Calculated properties

We ran PBEsol+SOC on Ge9Sn (space group I-4) ((001)-plane biaxial strain: +1.6%) and found that its N(E) within ~0.2 eV of EF is 0.023 states/eV per atom.

When NiPd2CuSn4 (space group C2/m) (+1.2% uniaxial strain along [001]) is calculated with PET-MAD-S 1.6 (machine-learned potential), the V/N is 19.0 Å³ per atom.

When Y2As (space group P4/nmm) is calculated with r2SCAN, the V/N is 24.8 Å³ per atom.

We ran MACE-MPA-0 (machine-learned potential) on TaVCo2 (space group P21/m) (remark: without LO-TO splitting) and found that its highest-frequency Γ mode without LO–TO splitting is 210 cm-1.

We ran PET-OMat-S (machine-learned potential) on Cr2C (space group Pnnm) and found that its V/N is 9.8 Å³ per atom.

We ran mBJ on CsRbI2O6 (space group Pm) and found that its onset energy of strong light absorption (abs. coeff. 10/μm) is 4.635 eV, its reflectivity at 589 nm is 7.834 %, its refractive index at a wavelength of 589 nm is 1.777, its extinction coefficient κ (λ = 589 nm) is 0.000, its refractive index at a wavelength of 193 nm is 1.740 and its extinction coefficient κ (λ = 193 nm) is 0.546.

We ran PET-OMat-S (machine-learned potential) on CsKCa2P2 (space group P4mm) and found that its bulk modulus is 22 GPa.

We ran PBEsol+D3(BJ) on C6H6IP (space group P21/m) (at 2 GPa) and found that its computed lowest direct band-gap energy E_dir is 2.872 eV.

When TaSn2S3Te2Se (space group Cm) is calculated with LDA (remark: doubtful), the N(E) within ~0.2 eV of EF is 0.350 states/eV per atom.

We ran HSE06 on CuCrTe2 (space group Cm) (remark: not the ground state) and found that its maximum spin magnetic moment on a single atom is 3.357 μ_B.

When NaCl-type NpS is calculated with PET-OMat-S (machine-learned potential) (remark: without LO-TO splitting), the highest-frequency Γ mode without LO–TO splitting is 286 cm-1.

When Zr5Ru4Co (space group P4/mmm) (at 3 GPa) is calculated with r2SCAN, the V/N is 16.8 Å³ per atom.

When SrPbTeO6 (space group P312) is calculated with r2SCAN, the V/N is 15.3 Å³ per atom.

We ran rVV10 on C10H12N2 (space group Cc) (at 2 GPa) (remark: doubtful: the cell isn't fully relaxed) and found that its V/N is 7.9 Å³ per atom. Experiment gives C10H12N2 (Cc) at ambient pressure a volume of 8.86 Å³/atom (100 K, diffraction).

We ran PET-MAD-S 1.6 (machine-learned potential) on Sr2SH2 (space group P-3m1) and found that its V/N is 21.0 Å³ per atom.

We ran PET-OMat-S (machine-learned potential) on A15 Nb3Sn (space group Pm-3n) and found that its V/N is 18.9 Å³ per atom. When Nb3Sn (Pm-3n) is measured, the volume is 18.64 Å³/atom (diffraction).